Computed values

crystal  space group  system  method  remark  result  measured
LiVRhTl  F-43m  on the lattice of LiTaRhTl  PET-OMat-S+D3(BJ) (machine-learned potential)  -  bulk modulus 90 GPa  -
Li2SiSeO6  R3  -  r2SCAN meta-GGA  -  volume 9.0 Å³/atom  -
CdGa2SnAs4  I-42m  -  DFT (PBEsol)  -  volume 25.4 Å³/atom  -
ordered In0.375Ga0.625Sb0.625As0.375  Pmm2  ε_biax = +0.5% in the (100) plane  vdW-DF2  -  energy relative to the unstrained cell 0.338 meV/atom; mean in-plane stress, positive in tension 0.371 GPa  -
Bi2Te3  P-3m1  -2% biaxial strain in the (0001) plane  PBEsol+D3(BJ)  -  mean electron effective mass 0.11 m_e  unstrained Bi2Te3 (tetradymite, R-3m): electron mass 0.58 m_e (density-of-states)
Fe5Pd  P-3m1  -  PET-OMat-S (machine-learned potential)  without LO-TO splitting  highest zone-center phonon frequency 264 cm-1  -
V2Pt2Se5Te3  P3m1  -  rMS-RPBEl  -  net magnetic moment 0.22 μB/atom  -
CdGa2Te4  P-42m  -  MS2  doubtful: it includes the strain energy of another functional's geometry  formation energy -0.33 eV/atom  -
rock-salt GaTe  Fm-3m  -0.75% uniaxial strain along [001]  r2SCAN meta-GGA  -  density 6.530 g/cm³; mean distance to the nearest neighbour 2.908 Å; shortest distance from Te to its first shell of neighbours 2.908 Å; longest distance from Te to its first shell of neighbours 2.937 Å; mean transverse strain 0.244 %  unstrained GaTe (monoclinic, C2/m): density 5.44 g/cm³
Zr2InB  R-3m  -  HSE06 hybrid DFT  -  theoretical band gap 0.00 eV  -
Zr2ZnAl  P4/mmm  -  HSE06 hybrid DFT  -  density of states within about 0.2 eV of the Fermi level 0.598 states/eV per atom; mean Fermi velocity 5.107 10⁵ m/s  -
Au4InSb3  Cmmm  ε_biax = +1.5% in the (010) plane  r2SCAN meta-GGA  -  lattice constant a 8.189 Å; lattice constant b 11.27 Å; lattice constant c 4.083 Å; density 11.18 g/cm³; mean distance to the nearest neighbour 2.816 Å; shortest distance from Au to its first shell of neighbours 2.815 Å  -
Ag4SiCO6  Pm  -  r2SCAN meta-GGA  -  volume 12.5 Å³/atom  -
ordered GeSe0.5Te0.5  Cm  -  rev-vdW-DF2  -  extinction coefficient at 193 nm 1.962  -
Fe3Ni2  P4/mmm  uniaxial strain ∥ [100]: +0.8%  r2SCAN meta-GGA  -  volume 11.4 Å³/atom  -
TlGaSSe  P3m1  -  rev-vdW-DF2  -  bulk modulus 27 GPa  -
FeAl  Pm-3m  +0.8% biaxial strain in the (111) plane  DFT (PBEsol)  -  net magnetic moment 0.35 μB/atom  -
TiRh2Al5  Cm  -  SevenNet-l3i5 (machine-learned potential)  -  volume 14.9 Å³/atom  -
HfV3  P4/nmm  -  SevenNet-l3i5 (machine-learned potential)  -  shear modulus (Hill average) 25.74 GPa; Young's modulus (Hill average) 72.91 GPa; elastic constant C11 210.2 GPa; elastic constant C12 120.8 GPa; elastic constant C13 118.2 GPa; elastic constant C33 181.4 GPa  -
CoPdB2  P21/c  uniaxial strain ∥ [010]: -1%  r2SCAN meta-GGA  -  density of states within about 0.4 eV of the Fermi level 0.432 states/eV per atom  -
C6H5I2N  P212121  ε_biax = +1% in the (010) plane  rVV10  -  volume 14.2 Å³/atom  unstrained C6H5I2N (P212121): volume 14.58 Å³/atom (200 K, diffraction)
SrSnHf2O6  R3  -  DFT (PBEsol)  -  lowest optical phonon at the zone centre (negative if imaginary) 101.8 cm⁻¹; mean electronic relative permittivity 4.626; long-wavelength refractive index (mean over directions) 2.151; birefringence (extraordinary less ordinary index) -0.102  -
V2W3O12  Pbcn  -  HSE06 hybrid DFT  -  largest spin moment on one atom 1.611 μB  -
W2CoPt2Si4  P3m1  constrained to the W2CoNi2Si4 lattice  DFT (PBEsol)  -  density of states within about 0.2 eV of the Fermi level 0.392 states/eV per atom  -